First-principles data

With MACE-MPA-0 (machine-learned potential), we obtain for BaSrFeBiSe₆ [F4̄3m, no. 216] a volume of 28.9 Å³/atom. Calculations on NaAgCl₂ [P3m1, no. 156] with PW91 yield a mean electron effective mass of 0.40 m_e. With PET-OMAD-S (machine-learned potential), we obtain for GaAlP₂ [P3m1, no. 156] a volume of 20.3 Å³/atom. With PBE+SOC, we obtain for a sheet of MoReS2Se2 (+3% uniaxial strain in its plane, at right angles to a shortest lattice vector) (remark: doubtful) a work function of 4.81 eV. Calculations on molybdenum tetraboride [Immm, no. 71] (+2% biaxial (001) strain at constant perpendicular cell length) with PET-MAD-S 1.6 (machine-learned potential) yield an energy relative to the unstrained cell of 12.99 meV/atom and a mean in-plane stress, positive in tension of 11.81 GPa. With PBE+D3(BJ), we obtain for Sn₅S₈Se₂ [P3̄m1, no. 164] (P3̄m1-ordered, unlike-pair fraction 10%) a density of 4.850 g/cm³, a mean distance to the nearest neighbour of 2.603 Å, a lattice constant a of 3.698 Å and a lattice constant c of 29.14 Å. With HSE06, we obtain for an atomically thin sheet of InGaSeTe a theoretical band gap of 1.15 eV. In experiments on Ba0.5Sr0.5TiO3 (alloy, Pm-3m), the optical gap is 3.2 eV (film, spin-coated at 8000 rpm on Si(100), annealed 850 C, reflectance Tauc plot). With PBE, we obtain for BaSrTi2O6 [Fm-3m] (+1% uniaxial strain along [110]) a theoretical band gap of 1.75 eV. Calculations on an atomically thin sheet of Al₂NCl with PBEsol+D3(BJ) yield an electron affinity of 2.96 eV. Calculations on ZrTi3O8 [C222] (+1.2% shear strain between [100] and [010]) with PBEsol (remark: doubtful: the cells may differ in a second way, such as a distortion that only some of them made, so their differences needn't come from the stated change) yield a hole mass (harmonic mean over directions) of 2.579 m_e. With HSE06@PBE, we obtain for BaCa₂F₆ [P3̄m1, no. 164] (-1.6% (0001) biaxial strain) a theoretical smallest direct gap of 8.918 eV. With PBEsol, we obtain for ZrTi₇Si₈ [Amm2, no. 38] (-2.4% biaxial (100) strain at constant perpendicular cell length) a density of states within about 0.4 eV of the Fermi level of 0.567 states/eV per atom and a mean in-plane stress, positive in tension of -7.978 GPa. Calculations on Sn₂Ge₃Si₃ [Cm, no. 8] with PBEsol yield a theoretical band gap of 0.00 eV. Experimentally, CdS (P63mc) has a volume of 25.12 Å³/atom (diffraction). Calculations on wurtzite cadmium(II) sulfide [P6₃mc, no. 186] with SevenNet-l3i5+D3(BJ) (machine-learned potential) yield a volume of 25.3 Å³/atom. Calculations on CdZnSe₂ [R3m, no. 160] with PET-OMAD-S (machine-learned potential) yield a volume of 25.2 Å³/atom. Calculations on distrontium copper trioxide [Immm, no. 71] with PBEsol yield a formation energy of -2.19 eV/atom. Calculations on InBNP [P3m1, no. 156] with rev-vdW-DF2 yield a volume of 14.9 Å³/atom. Calculations on a sheet of Bi2SeTe2 with PBEsol yield a lowest optical phonon at the zone centre (negative if imaginary) of 38.85 cm⁻¹. With PBE, we obtain for In₃GaSe₄ [I422, no. 97] a volume of 28.1 Å³/atom. Experiment gives ZrAs2 (Pnma) a volume of 18.87 Å³/atom (diffraction). Calculations on zirconium diarsenide [Pnma, no. 62] with PBE yield a volume of 19.4 Å³/atom. As measured, GaTe (C2/m) has a formation enthalpy of -78.8 kJ/mol (298 K, calorimetry). Calculations on ε-GaTe [P-6m2] with LDA yield a formation energy of -0.31 eV/atom. Calculations on Zr₄Co₇Ge₆ [Im3̄m, no. 229] (uniaxially strained by +3% along [001], zero transverse strain) with PBE yield a mean distance to the nearest neighbour of 2.528 Å, a shortest distance from Ge to its first shell of neighbours of 2.432 Å and a longest distance from Ge to its first shell of neighbours of 2.892 Å. With rev-vdW-DF2, we obtain for WMoS₃Se [R3m, no. 160] (+3% biaxial (0001) strain at constant perpendicular cell length) a mean distance to the nearest neighbour of 2.460 Å, a shortest distance from Mo to its first shell of neighbours of 2.443 Å and a longest distance from Mo to its first shell of neighbours of 2.443 Å. With rev-vdW-DF2, we obtain for InAgO [Pma2, no. 28] a density of states within about 0.4 eV of the Fermi level of 0.151 states/eV per atom.